Q: What does a learned potential, on a structure that the potential relaxed and DFT didn't give for ZnF₂ (Fm-3m)?
A: The volume after relaxation with a machine-learning interatomic potential instead of DFT is 10.17 Å³ per atom, the E_f (MLIP energy and geometry, not DFT-relaxed) is -2.517 eV per atom and the ΔE_MLIP vs. competing phases (MLIP-relaxed, not DFT-relaxed) is 141 meV/atom.
As measured, ZnF2 (P42/mnm) has a volume of 11.55 Å³/atom (diffraction) and a formation enthalpy of -764.4 kJ/mol (298 K, fluorine bomb calorimetry).

Task: estimate the a learned potential, on a structure that the potential relaxed and DFT didn't result for Zn₁₆Ru₈Sc₇ (Pm).
Answer: volume after relaxation with a machine-learning interatomic potential instead of DFT 15.21 Å³ per atom, E_f (MLIP energy and geometry, not DFT-relaxed) -0.315 eV per atom and ΔE_MLIP vs. competing phases (MLIP-relaxed, not DFT-relaxed) 65 meV/atom